HT-K2LiAlF6: theory against experiment

### Volume
| source | value | notes |
|---|---|---|
| expt. | 12.56 Å³/atom | diffraction |
| r²SCAN+rVV10 | 12.11 Å³/atom | calculated |
| DFT-r2SCAN | 12.36 Å³/atom | calculated |